Calculated properties

PbB2GeO6 (space group R-3), +3% biaxial strain in the (0001) plane by SevenNet-0 (machine-learned potential) => energy relative to the unstrained cell 14.49 meV/atom, mean in-plane stress, positive in tension 6.999 GPa
cubic SrSnO3 (space group Pm-3m) by PET-OMAD-S (machine-learned potential) => longitudinal speed of sound in a polycrystal 6.600 km/s, transverse speed of sound in a polycrystal 3.812 km/s, elastic Debye temperature 530.8 K
rock-salt VC (space group Fm-3m), at 15 GPa by optB88-vdW => volume 8.7 Å³/atom [experiment: VC (Fm-3m) at ambient pressure: volume 9.14 Å³/atom (diffraction)]
ScAlN2 (space group Pna21) by PBEsol (remark: doubtful) => electron effective mass 1.33 m_e